marcasite-type RuSb2 (space group Pnnm) by MACE-MPA-0 (machine-learned potential) => formation energy -0.26 eV per atom [expt.: formation enthalpy -50.39 kJ/mol (powder, high-temperature direct synthesis calorimetry)]
SrCo3O4 (space group P4/mmm, #123) by DFT (PBEsol) => formation energy -1.21 eV per atom
NbV5Ir2 (space group P-4m2, #115) by hybrid DFT (HSE06) => formation energy -0.58 eV per atom
Ca2Ag2Al (space group Immm, #71) by hybrid DFT (HSE06) => formation energy -0.31 eV per atom
MgLa (space group P4/nmm, #129) by MACE-MPA-0 (machine-learned potential) => formation energy -0.04 eV per atom [expt.: MgLa (ζ): formation enthalpy -18 kJ/mol]
Ba3Mn2S6 (space group I4/mmm, #139) by optPBE-vdW => formation energy -1.62 eV per atom
Zr6CuIn (space group Pm-3, #200) by SCAN+rVV10 => formation energy -0.19 eV per atom
La5ScIn2N2 (space group I4/mmm, #139) by hybrid DFT (HSE06) => formation energy -0.98 eV per atom
HfNbCN (space group Pmma, #51) by OFR2 => formation energy -1.17 eV per atom
Ag2GeS3 (space group Cmc21) by vdW-DF3-opt2 => formation energy -0.29 eV per atom [expt.: formation enthalpy -198 kJ/mol (298 K, EMF)]
NbWSiC3 (space group P3m1, #156) by r2SCAN+rVV10 => formation energy 0.16 eV per atom
CsK2BiF6 (space group R3, #146) by hybrid DFT (HSE06) => formation energy -2.71 eV per atom
ScSbS2 (space group P1, #1) by hybrid DFT (HSE06) => formation energy -1.35 eV per atom
Ta2Rh (space group I4/mcm, #140) by MS-PBEl (remark: doubtful: it includes the strain energy of another functional's geometry) => formation energy -0.32 eV per atom
SrCu2O4 (space group I41/a, #88) by DFT-LDA (remark: doubtful: it includes the strain energy of another functional's geometry) => formation energy -1.61 eV per atom
Sr2Hf3O8 (space group C2/m, #12) by rVV10 (remark: doubtful: it includes the strain energy of another functional's geometry) => formation energy -3.59 eV per atom
Heusler VRu2Ga by RPA@PBEsol (remark: doubtful: it includes the strain energy of another functional's geometry) => formation energy -0.52 eV per atom
Pt3Ge2 (space group Cmcm, #63) by DFT (PBEsol) => formation energy -0.45 eV per atom
CsInBr3 (space group Imm2, #44) by r2SCAN+rVV10 (remark: doubtful: it includes the strain energy of another functional's geometry) => formation energy -1.57 eV per atom
Rb2KBr3 (space group P-3m1, #164) by r2SCAN+D3(BJ) (remark: doubtful: it includes the strain energy of another functional's geometry) => formation energy -2.15 eV per atom
Pd3TeS3Se2 (space group P3m1, #156) by rVV10 => formation energy -0.28 eV per atom
Zr2VRe (space group R-3m, #166) by SevenNet-l3i5 (machine-learned potential) => formation energy 0.01 eV per atom
HgIn2PbCl4 (space group C2/m) by hybrid DFT (HSE06) => formation energy -0.88 eV per atom
Hf2TaW2N5 (space group P3m1, #156) by OFR2 => formation energy -1.06 eV per atom
HgIn4Bi4Se (space group R3m, #160) by DFT (r2SCAN) => formation energy -0.12 eV per atom
Al3B2P3N2 (space group R3m, #160) by r2SCAN+SOC (remark: doubtful: it includes the strain energy of another functional's geometry) => formation energy -0.27 eV per atom
La3As2S (space group P-3m1) by MACE-MPA-0 (machine-learned potential) => formation energy -1.80 eV per atom
CdZn3Se3Te (space group R3m, #160) by DFT (PBEsol) => formation energy -0.55 eV per atom
LiCuInAlTe3S (space group P1) by DFT (r2SCAN) => formation energy -0.69 eV per atom
LaSc2N (space group R-3m) by DFT (PBEsol) => formation energy -0.95 eV per atom
Mn2CoB2 (space group Cmmm, #65) by DFT (r2SCAN) => formation energy -0.39 eV per atom
AgSbSn2 (space group P4/mmm, #123) by DFT-LDA => formation energy 0.09 eV per atom